DFT results

DFT-r2SCAN gives Sc₂CuAl₃ in R3̄m, rhombohedral a N_3d(E_F) of Sc in states/(eV·Sc atom) of 1.21, a N_3d(E_F) of Cu in states/(eV·Cu atom) of 0.12 and a N_3p(E_F) of Al in states/(eV·Al atom) of 0.29.
In the lab, HfTiO4 (columbite-type (alpha-PbO2), disordered cations, Pbcn) shows a bulk modulus of 147 GPa (ceramic, 300 K, high-pressure x-ray diffraction). DFT-r2SCAN predicts that HfTiO₄ in Cmmm, orthorhombic has a B_0 of 232 GPa.
r2SCAN+rVV10 gives NaTl₂PS₄ in I4̄2m, tetragonal an E_f of -0.7 eV per atom.
r2SCAN+rVV10 predicts that AgAuO2 in C2/m has a density of states effective mass for electrons of 3.2 m0, a conduction band effective density of states N_c at 300 K of 1.5e+20 cm^-3, a CB1–CB2 separation of 0.79 eV, a hole effective mass of 1.0 m0, a valence-band density-of-states effective mass of 1.8 m0 and a N_V (300 K) of 6.2e+19 cm^-3.
r2SCAN+U predicts that V₂O₂(AsO₄) in P2₁2₁2₁, orthorhombic has a m_e* of 5.50 m0.
DFT-r2SCAN predicts that LaTa₂Ir₂ in I4/mmm, tetragonal has an average volume per atom of 21 Å³/atom.
r2SCAN+rVV10 predicts that FrPt₂S₃ in R3̄m, rhombohedral has a density of states effective mass for electrons of 1.4 m0, a conduction band effective density of states N_c at 300 K of 4.2e+19 cm^-3, a CB1–CB2 separation of 0.62 eV, a hole effective mass of 2.0 m0, a valence-band density-of-states effective mass of 7.4 m0 and a N_V (300 K) of 5.1e+20 cm^-3.
r2SCAN+U gives ZnMnIn₂F₆ in Fm3̄m, cubic a ΔE_hull of 62 meV/atom and a density ρ of 5.28 g/cm3.
DFT-HSE06 gives Na₂FeU₂(C₂O₄)₆·4H₂O in P1̄, triclinic a calculated band gap of 2.2 eV.
r2SCAN + spin-orbit coupling predicts that delta-AlO(OH) in Pmn2₁, orthorhombic has a valence-band spin splitting Δ_v of 6 meV and a spin-splitting energy ΔE (CB) of 0.00 meV.
r2SCAN+U gives BaGd₂NiO₅ in Immm, orthorhombic a stiffness matrix element C44 of 54.9 GPa, a stiffness matrix element C55 of 93.5 GPa and a stiffness matrix element C66 of 43.2 GPa.
DFT-r2SCAN gives RbTlV2O6 in C2/c an average partial charge on rubidium by Bader partitioning of 0.89 e, an average partial charge on thallium by Bader partitioning of 0.86 e, an average partial charge on vanadium by Bader partitioning of 2.25 e and an average partial charge on oxygen by Bader partitioning of -1.04 e.
r2SCAN+rVV10 gives Cs₃La₃US₈ in R3̄m, rhombohedral an E_f of -2.1 eV per atom.
DFT-r2SCAN gives Sr₃Ag₂In in P4/mmm, tetragonal (remark: metallic, and in good metals electrons carry most of the heat) a K/G of 1.90, a longitudinal speed of sound of 3.15 km/s, a transverse elastic wave velocity v_t of 1.75 km/s, an average sound velocity of 1.95 km/s, a T_Debye of 185 K and a minimum lattice thermal conductivity of 0.38 W m-1 K-1.
DFT-r2SCAN predicts that Gd3CmZr4O14 in R-3m has a total magnetic moment of 14 μB per formula unit and a μ_0M_s of 0.55 T.
DFT-r2SCAN gives Ba₃CuAu₃ in Imm2, orthorhombic an average partial charge on barium by Bader partitioning of 1.23 e, an average partial charge on copper by Bader partitioning of -0.33 e and an average partial charge on gold by Bader partitioning of -1.12 e.